First-principles data

Compound & Symmetry & System & Method & Remark & Result & experiment \\
\hline
InGa$_{2}$AlSb$_{4}$ & #82 & - & DFT-PBEsol & doubtful: the gap is so narrow that the bands may be inverted & mean electron effective mass 0.02 electron masses & - \\
FeIr8 & I4/mmm & +3% biaxial strain in the (001) plane & DFT-PBEsol & - & net magnetic moment 0.2 μB per atom & - \\
Ta$_{5}$Cr$_{4}$ & #139 & - & DFT-PBEsol & - & volume 15 Å³ per atom & - \\
Ba$_{7}$GaBi$_{2}$O$_{2}$ & #139 & - & DFT-r2SCAN & - & volume 35 Å³ per atom & - \\
C$_{4}$H$_{9}$N & #14 & - & HSE06+D3 & - & lattice constant a 8.531 Å; lattice constant b 5.152 Å; lattice constant c 10.48 Å; density 1.100 g/cm³; mean distance to the nearest neighbour 1.082 Å; β of the conventional cell 111.1 ° & a = 8.661, b = 5.208, c = 10.672 Å (single crystal, 135 K, single-crystal X-ray diffraction, on the paper's own axes) \\
TiMo$_{2}$Si$_{3}$Ge$_{3}$ & #5 & -1.2% uniaxial strain along [010] & DFT-HSE06 & - & density of states within about 0.2 eV of the Fermi level 0.192 states/eV per atom & - \\
CsHSe & #11 & - & DFT-PBEsol & without LO-TO splitting & highest zone-center phonon frequency 2295 cm⁻¹ & - \\
thallium(I) sulfide & #164 & on the lattice of Tl2Se & rMS-RPBEl & - & computed smallest direct gap 0.553 eV & unstrained Tl2S (R-3): band gap 1.0 eV (approximate) \\
Sr$_{2}$PdLi & #123 & - & PET-MAD-S 1.6 (machine-learned potential) & - & volume 30 Å³ per atom & - \\
TlInF$_{6}$ & #148 & - & HISS & - & computed smallest direct gap 5.590 eV & - \\
Rb$_{2}$SI$_{4}$ & #139 & on the lattice of Rb2SBr4 & DFT-r2SCAN & - & mean electron effective mass 0.33 electron masses & - \\
Cu$_{4}$Zn$_{5}$ & #139 & +2% biaxial strain in the (001) plane, other dimensions held & PET-MAD-S 1.6 (machine-learned potential) & doubtful: it relaxed to a cell whose proportions differ from the given one's by over 8% & energy relative to the unstrained cell 6.677 meV/atom; mean in-plane stress, positive in tension 4.024 GPa & - \\
ScPb$_{2}$TaO$_{6}$ & #123 & at 8 GPa & DFT-r2SCAN & - & change in volume -4.091 % & - \\
Ba3Be3As2PH3 & R3 & +1.6% biaxial strain in the (10-10) plane & DFT-PBEsol & doubtful: two programs disagree under PBEsol & hole mass (harmonic mean over directions) 1.119 m_e & - \\
Fe2Si8As3P5 & P1 & P1 order with 58% unlike pairs & DFT-HSE06 & - & volume 16 Å³ per atom & - \\
La2AsBr2 & P-3m1 & - & RPA@r²SCAN & - & formation energy -2.0 eV per atom & - \\
BaLi4Sb2 & R-3m & - & DFT-HSE06 & - & computed smallest direct gap 1.679 eV & - \\
Au$_{2}$CoGeS$_{4}$ & #31 & spins alternating (001) planes & DFT-PBEsol & - & density of states within about 0.4 eV of the Fermi level 0.509 states/eV per atom; largest spin moment on one atom 1.617 μB; energy relative to the ferromagnetic start -31.27 meV per Co atom & - \\
InB$_{2}$N$_{2}$Sb & #156 & - & r²SCAN+rVV10 & - & volume 14 Å³ per atom & - \\
Sr$_{3}$Cd$_{2}$O$_{5}$ & #71 & on the lattice of Sr3Cu2O5 & DFT-PBEsol & - & computed band gap 0.0 eV & - \\
AcFeO6Cl & P312 & - & rSCAN & - & spin polarisation near the Fermi level -98.29 %; largest spin moment on one atom 1.736 μB & - \\
fluorine & #69 & at 6 GPa & HSE06+D3 & - & volume 11 Å³ per atom & - \\
Ru$_{2}$Pt$_{4}$CoCu & #21 & - & DFT-PBEsol & - & volume 14 Å³ per atom & - \\
CeNiMg & #189 & - & DFT-HSE06 & - & computed band gap 0.0 eV & - \\